DFT results

intermetallic MgZr2Hg3 in P4/mmm | r2SCAN | enthalpy of formation -0.24 eV atom⁻¹
VO2 in Pbcn, no spin | r2SCAN | V/N 9.5 A^3/atom [measured: VO2 (P21/c): volume = 9.79 Å³/atom (diffraction)]
CrCoP in Pnma | r2SCAN | shear modulus 110 GPa | elastic modulus 273 GPa
SbBrCl8 in C2 | r²SCAN+D4 | V/N 29.5 A^3/atom
Mn2N4NaP in I-42m | r2SCAN | magnetic moment 0.00 μB/atom
rubidium thallium indium selenide Rb2TlInSe4 in I-42m | HSE06 | theoretical smallest valence-to-conduction band separation at the same k-point 2.24 eV
radium bismuth tantalum oxide Ra2BiTaO6 in R-3m | HSE06 | V/N 16.5 A^3/atom
NaCu3ZrS4 in P-43m | HSE06 | theoretical band-gap energy 2.91 eV
LiHCO3·H2O in Pc | r²SCAN+rVV10 | ρ 1.93 g/cc | energy above the convex hull of competing phases 14 meV atom⁻¹ | atomization energy per atom 4.53 eV atom⁻¹
Na11Zr8Ti2S24 in C2/m | PBEsol | V/N 21.0 A^3/atom
rubidium cobalt fluoride RbCoF4 in P4/mmm | r2SCAN | enthalpy of formation -2.52 eV atom⁻¹
sodium niobium oxide NaNb2O4 in Pnnm | r²SCAN+rVV10 | V/N 12.5 A^3/atom
copper rhenium oxide Cu3Re4O12 in Im-3 | r2SCAN | ρ 9.23 g/cc | energy above the convex hull of competing phases 140 meV atom⁻¹ | atomization energy per atom 5.34 eV atom⁻¹ | DOS at the Fermi level 0.42 per eV per atom
Cl6SSn4 in Imm2 | HSEsol | theoretical smallest valence-to-conduction band separation at the same k-point 2.65 eV | ρ 4.13 g/cc | energy above the convex hull of competing phases 35 meV atom⁻¹
scandium selenide Sc2Se3 in Fddd | HSE06 | theoretical band-gap energy 1.38 eV [measured: band gap = 2.13 eV]
CoI3O9 in P6_3 | r²SCAN+rVV10 | theoretical band-gap energy 2.12 eV